| compound | symmetry | system | measured | method | remark | computed E<sub>gap</sub> [eV] |
|---|---|---|---|---|---|---|
| AgInP<sub>2</sub>SeS<sub>5</sub> | P1 | - | - | HSE06+D3 | - | 2.20 |
| NbAsO<sub>5</sub> | P4/nmm | - | - | MS1 | - | 3.79 |
| Cu3NO4 | P-3m1 | - | - | r²SCAN+D3(BJ) | - | 0.22 |
| Zn<sub>3</sub>CdHgSeTe<sub>4</sub> | Pm | - | - | LDA | doubtful: the gap is so narrow that the bands may be crossed or inverted | 0.02 |
| KPbTa2O6 | Fm-3m, no. 225 | - | - | OFR2 | - | 0.00 |
| TaCo<sub>2</sub> | Fd-3m | at 12 GPa | - | HISS | - | 0.00 |
| WNiP | P-62m | -3.6% uniaxial strain along [0001] | - | LDA | - | 0.00 |
| Ba<sub>3</sub>As<sub>2</sub>S<sub>8</sub> | P-3m1 | -0.75% biaxial strain in the (0001) plane | - | HSE06 | - | 2.26 |
| WV2S2Se4 | P3m1 | +4.5% shear strain between [11-20] and [1-100] | - | PBEsol+DMFT | - | 0.00 |
| Hf<sub>2</sub>ZrSnS<sub>8</sub> | P1 | at 1.5 GPa | - | evGW@r²SCAN | - | 1.56 |
| Ge4SSe3 | Pm | +2% uniaxial strain along [010] | GeS0.25Se0.75 (alloy, Pnma): band gap = 1.27 eV (nanostructure, diffuse reflectance) | LDA | - | 0.95 |
| V<sub>2</sub>PdAg | P4/mmm | - | - | HSE06 | - | 0.00 |
| Ca<sub>2</sub>MnBr<sub>6</sub> | R-3 | - | - | evGW@r²SCAN | - | 6.81 |
| BaSrZr<sub>2</sub>O<sub>6</sub> | R3m | at 15 GPa | - | BLYP | doubtful: the cell's symmetry or starting geometry may have kept it from a lower structure | 3.57 |
| Pb<sub>3</sub>Zn<sub>5</sub>S<sub>8</sub> | P3m1 | on the lattice of Pb3Cd5S8 | - | HSE06 | - | 1.10 |
| Pt<sub>3</sub>Fe<sub>3</sub>Cu<sub>2</sub> | Cmmm | on the lattice of Ni3Fe3Cu2 | - | HSE12s | doubtful: the cell isn't fully relaxed | 0.00 |
| Ga<sub>3</sub>Al<sub>5</sub>Sb<sub>7</sub>As | R3m | - | - | HSE06 | - | 0.81 |
| IrNi3Cu2 | P-3m1 | - | - | HSE06 | - | 0.00 |
| C<sub>46</sub>H<sub>44</sub>N<sub>6</sub>O<sub>2</sub> | P-1 | - | - | DD-RSH-CAM | - | 1.79 |
| CeSn | I4<sub>1</sub>/amd | - | - | HSE03 | - | 0.00 |
| NbC<sub>2</sub> | P6/mmm | - | - | LDA | - | 0.00 |
| Pb4SSe2Te | F222 | - | - | HSE06 | - | 0.60 |
| Mn2Fe3Pt5 | P4/mmm | - | - | AM05 | not the ground state | 0.00 |
| TaNbS<sub>4</sub> | Cm | - | - | r²SCAN+D3(BJ) | - | 0.00 |